Simulation summary

Calculations on BeMg2Te3 in Cmc21 with DFT (PBEsol) yield a calculated energy gap of 2.6 eV. With HSE06 hybrid DFT, we obtain for Ru4Ni5 in I4/mmm (on the lattice of Fe4Ni5) (remark: doubtful: it relaxed to a cell whose proportions differ from the given one's by over 8%) a calculated energy gap of 0.0 eV. With mBJ, we obtain for zircon-type ScVO4 in I41/amd (+2% biaxial strain in the (001) plane) a calculated energy gap of 3.7 eV. Measurements on unstrained ScVO4 (I41/amd) find an optical gap of 3.49 eV (77 K, lowest band of the luminescence excitation spectrum). Calculations on Cs<sub>3</sub>RhF<sub>6</sub> in #148 with BLYP yield a calculated energy gap of 2.3 eV. With DFT (PBEsol), we obtain for PoCl<sub>2</sub> in #225 a calculated energy gap of 0.0 eV. With evGW0@r2SCAN, we obtain for In<sub>2</sub>TeSe in #156 a calculated energy gap of 1.0 eV. Calculations on OsO<sub>2</sub>F<sub>4</sub> in #169 with HSE06+D3(BJ) yield a calculated energy gap of 3.9 eV. With DFT (PBEsol), we obtain for SrHgS<sub>2</sub>O<sub>8</sub> in #148 a calculated energy gap of 2.9 eV. Calculations on CsRbBrI in #123 (-3% [100] uniaxial strain) with GW (G₀W₀@PBE) yield a calculated energy gap of 6.0 eV. Calculations on W<sub>3</sub>TiC<sub>2</sub>Ge<sub>2</sub> in #156 with DFT (PBEsol) yield a calculated energy gap of 0.0 eV. Calculations on Be<sub>5</sub>Fe in #216 (FM state) with DFT-LDA yield a calculated energy gap of 0.0 eV. Calculations on Al<sub>4</sub>SnC<sub>2</sub>Se in #187 (with the lattice vectors of Sc<sub>4</sub>SnC<sub>2</sub>Se) with HSE06 hybrid DFT yield a calculated energy gap of 0.0 eV.